Computed values

Calculations on the neutral germanium self-interstitial (Ge(i)) in melilite-type Ba2ZnGe2O7 (simulation box of 24 atoms) with GGA-PBEsol yield a calculated widest gap in the density of states around EF of 2.049 eV and a calculated gap between the highest occupied and lowest unoccupied levels of 2.049 eV.

Calculations on hafnium substituting for tantalum (HfTa) in ScTaO4 (space group Pc) (site fraction 1/4) with GGA-PBE yield a calculated widest gap in the density of states around EF of 3.104 eV and a calculated gap between the highest occupied and lowest unoccupied levels of 0.000 eV.

With HSE, we obtain for a neutral scandium-on-indium antisite defect (ScIn) in ScCu2InO4 (space group P-3m1) (-1% biaxial strain in the (0001) plane, 32-atom supercell) a calculated widest gap in the density of states around EF of 2.398 eV and a calculated gap between the highest occupied and lowest unoccupied levels of 2.398 eV.

With RPBE, we obtain for the neutral oxygen vacancy (VO) (next to 2 Hf and 1 Ti) in ordered Hf0.5Zr0.25Ti0.25O2 (space group Pm) (simulation box of 24 atoms) a calculated widest gap in the density of states around EF of 2.825 eV and a calculated gap between the highest occupied and lowest unoccupied levels of 0.495 eV.

Calculations on bismuth substituting for silicon (BiSi) in HfSiC2 (space group Cmc21) (ε_biaxial = +1.5%, strain plane (10-10) in the ordered-cell basis, doping level 1/8) with RPBE yield a calculated widest gap in the density of states around EF of 0.516 eV and a calculated gap between the highest occupied and lowest unoccupied levels of 0.000 eV.

With DFT-LDA, we obtain for Y4AsO4Cl (space group P2/m) a calculated widest gap in the density of states around EF of 0.793 eV and a calculated gap between the highest occupied and lowest unoccupied levels of 0.793 eV.

Calculations on a neutral oxygen interstitial defect (O(i)) in HfZr2S6 (space group P-3m1) (simulation box of 36 atoms) with HSE06@PBE yield a calculated widest gap in the density of states around EF of 1.616 eV and a calculated gap between the highest occupied and lowest unoccupied levels of 1.616 eV.

With GGA-PBEsol, we obtain for Ge4SSe7 (space group C2) a calculated widest gap in the density of states around EF of 1.684 eV and a calculated gap between the highest occupied and lowest unoccupied levels of 1.684 eV.

Calculations on bromine substituting for sulfur (BrS) in CdI2-type HfS2 (site fraction 1/18) with r²SCAN yield a calculated widest gap in the density of states around EF of 1.336 eV and a calculated gap between the highest occupied and lowest unoccupied levels of 0.000 eV. Experimentally, undoped HfS2 (P-3m1) has a band gap of 1.96 eV (indirect).

Calculations on LiAgCl2 (space group C2/m) with GGA-PBEsol yield a calculated widest gap in the density of states around EF of 1.832 eV and a calculated gap between the highest occupied and lowest unoccupied levels of 1.832 eV.

With PBEsol0, we obtain for a neutral gallium-on-arsenic antisite defect (GaAs) (site 4 of 5) in Ga2Al4PAs5 (space group P3m1) (simulation box of 36 atoms) (remark: doubtful: the moment doesn't fit the electron count, so bands are partly filled on this k-mesh) a calculated widest gap in the density of states around EF of 0.482 eV, a calculated gap between the highest occupied and lowest unoccupied levels of 0.000 eV, a M_tot per cell of 0.998 μ_B and a largest on-site spin moment of 0.175 μ_B.

Calculations on fluorine substituting for oxygen (F(O)) (site 5 of 8) in NbVMoO8 (space group Cm) (6.25% F substitution) with vdW-DF-cx (remark: doubtful: the cell isn't fully relaxed) yield a calculated widest gap in the density of states around EF of 1.401 eV and a calculated gap between the highest occupied and lowest unoccupied levels of 0.000 eV.

With RPBE, we obtain for Pb substituting for Al in AlAs (space group Imm2) (under -1.5% of biaxial strain in the (110) plane, 1 in 16) (remark: doubtful: the moment doesn't fit the electron count, so bands are partly filled on this k-mesh) a calculated widest gap in the density of states around EF of 0.706 eV and a calculated gap between the highest occupied and lowest unoccupied levels of 0.000 eV. Measurements on undoped AlAs (F-43m) find a band gap of 2.15 eV (300 K).

With GGA-PBE, we obtain for magnesium substituting for aluminum (MgAl) (site 1 of 2) in ordered In0.5Al0.5P (space group P3m1) (site fraction 1/8) a calculated widest gap in the density of states around EF of 1.321 eV and a calculated gap between the highest occupied and lowest unoccupied levels of 0.000 eV. Experimentally, In0.5Al0.5P (zincblende random alloy, F-43m) has a smallest direct gap of 2.6 eV (film, low-temperature optical absorption).

Calculations on hafnium substituting for titanium (HfTi) in TiO2 (space group I4/m) (site fraction 1/12) with AM05 yield a calculated widest gap in the density of states around EF of 1.687 eV and a calculated gap between the highest occupied and lowest unoccupied levels of 1.687 eV. Experiment gives undoped TiO2 (phase not stated) a band gap of 3.2 eV.

With DFT-LDA, we obtain for BeZn3S4 (space group P3m1) a calculated widest gap in the density of states around EF of 2.384 eV and a calculated gap between the highest occupied and lowest unoccupied levels of 2.384 eV.